Simulation summary

Mn2GaC MAX phase in P63/mmc | DFT-r2SCAN | maximum local magnetic moment: 2.38 μB | spontaneous magnetization: 0.00 T | absolute spin polarisation at the Fermi level: 0.00 % | energy gain of the FM state over the most stable alternative spin configuration: -21.3 meV per magnetic atom [expt.: Mn2GaC (P63/mmc): ordered moment 1.51 μB (film, 150 nm, for Mn, 300 K, neutron diffraction)]
NpNiRu in Imma | DFT-r2SCAN (remark: the magnetic order is undecided) | maximum local magnetic moment: 3.23 μB | spontaneous magnetization: 0.00 T | absolute spin polarisation at the Fermi level: 0.00 % | energy gain of the FM state over the most stable alternative spin configuration: -1 meV per magnetic atom